First-principles data

## HfTi2N3 (space group P-3m1), (10-10) surface, 10.6 Å film
PET-OMat-S (machine-learned potential) results
surface energy per unit area: 2.43 J/m²

## Co₃NiSi₈ (space group Pm3̄m), aluminum-for-cobalt substitution (AlCo), sublattice concentration 1/6
PBEsol results
a-axis length: 5.394 Å
mean dopant–neighbour distance over the 8 closest atoms: 2.487 Å
relative variation of the volume per atom: 4.289 %

## CdHg₂Te₃ (space group Imm2), (010) surface plane, film thickness 20.7 Å
PBEsol results
ionization potential (IP): 5.00 eV

## Ti3IrSi4 (space group Pm)
PET-MAD-S 1.6 (machine-learned potential) results
bulk modulus K: 146 GPa

## gamma-Y₂Si₂O₇, (010) surface plane, film thickness 10.8 Å
r2SCAN results
surface energy per unit area: 1.18 J/m²

## Cd₅SSe₂Te₂ (space group R3m)
PBE results
remark: doubtful
G_VRH: 13.47 GPa
aggregate Young's modulus Y (VRH): 36.40 GPa
second-order elastic constant C11: 61.57 GPa
second-order elastic constant C12: 32.57 GPa
second-order elastic constant C13: 27.42 GPa
second-order elastic constant C33: 69.11 GPa

## Ba₃Au₂ (space group R3̄), neutral missing barium atom (VBa) (4-fold site), 30-atom supercell, Ba-rich conditions
PBEsol results
formation energy E_f: 1.33 eV

## rock-salt ScBi
PET-OMat-S (machine-learned potential) results
ΔHf: -0.65 eV/atom

## HfWO₅ (space group Pm)
PBE results
calculated band gap: 0.53 eV

## CoPt3Ni2 (space group P4/mmm)
PET-OMat-S (machine-learned potential) results
V/N: 13.4 Å³/atom

## TaGe2 (space group P6222), (0001) surface, 6.7 Å film
PBE results
remark: doubtful: it includes the strain energy of another functional's geometry
surface energy per unit area: 1.77 J/m²

## NbZr3O8 (space group Pmm2), neutral O vacancy (site 3 of 6), 24-atom cell
r2SCAN results
remark: doubtful
density of states within about 0.4 eV of the Fermi energy: 0.276 states/eV per atom

## half-Heusler LaPtBi (space group F-43m), neutral Pt vacancy, 24-atom cell, from the pure elements
r2SCAN+D3(BJ) results
remark: doubtful: it includes the strain energy of another functional's geometry
formation energy E_f: 1.11 eV

## ordered MgS₀.₅Te₀.₅ (space group Cm), chlorine-for-tellurium substitution (ClTe), (112̄0) biaxial strain ε∥ = +2.4% (ordered-cell indexing), 1 of 8 sublattice sites
PBE results
substitution energy: -0.02 eV

## SrAl₂Si₂ (space group P3̄m1), (112̄0) surface plane, film thickness 8.4 Å
PBEsol results
EA: 3.29 eV

## Li2Be2GeS (space group P4mm), neutral Ge vacancy, 24-atom cell
PBE+D3(BJ) results
remark: doubtful: the moment doesn't fit the electron count, so bands are partly filled on this k-mesh
net spin magnetization integrated over the cell: 0.888 μB
maximum local spin moment: 0.070 μB

## α-Mg₃Bi₂ (space group P3̄m1)
PBEsol results
V/N: 27.5 Å³/atom

## MgInGaSnN₄ (space group Pm)
PBEsol results
V/N: 13.6 Å³/atom

## Ca₂CuO₂Cl₂ (space group I4/mmm), (100) surface plane, film thickness 9.5 Å
AM05 results
density of states within about 0.2 eV of the Fermi energy: 0.226 states/eV per atom

## Th₂N₂Se (space group I4/mmm), neutral missing nitrogen atom (VN), periodic cell with 25 atoms
PBEsol results
calculated maximum bandgap in the neighbourhood of the Fermi energy: 1.330 eV
calculated highest occupied to lowest unoccupied eigenvalue gap: 0.000 eV

## rock-salt HfN (space group Fm-3m), neutral Hf vacancy, 32-atom cell
PBE results
density of states within about 0.4 eV of the Fermi energy: 0.289 states/eV per atom

## AlSb
LAK results
V/N: 30.8 Å³/atom
experimental value: volume = 28.86 Å³/atom (diffraction)

## CoNi2Cu3 (space group Pmmm), (110) surface, 6.2 Å film
PBE results
magnetic moment: 0.48 μ_B/atom

## Al₂GeSiO₇ (space group Cm)
MACE-MPA-0 (machine-learned potential) results
V/N: 10.8 Å³/atom